Computed values

PW91 gives L21 Co$_{2}$GeMn an average DOS within approximately ±0.2 eV of the Fermi level of 0.308 states/eV per atom, an average v$_{F}$ of 5.249 10⁵ m/s, a spin polarization near E$_{F}$ of 98.63 % and a largest local magnetic moment (spin contribution) of 2.957 μ_B. Experimentally, Co2GeMn (Fm-3m) has an ordered moment of 3.25 μB (for Mn, XMCD).
RPBE gives ferroelectric orthorhombic HfO$_{2}$ (-1.2% biaxial strain parallel to (001)) a mean atomic volume of 11.3 Å3/atom. Experiment gives unstrained HfO2 (P21/c) a volume of 11.53 Å³/atom (diffraction).